Calculated properties

B2 TiIr, 4 GPa | AM05 | volume 14.4 Å³ per atom [observed: TiIr (P4/mmm) at ambient pressure: volume = 15.21 Å³/atom (diffraction)]
SnPt2SSe5 in P3m1, no. 156, +1% equibiaxial strain in (0001) | rev-vdW-DF2 | volume 22.0 Å³ per atom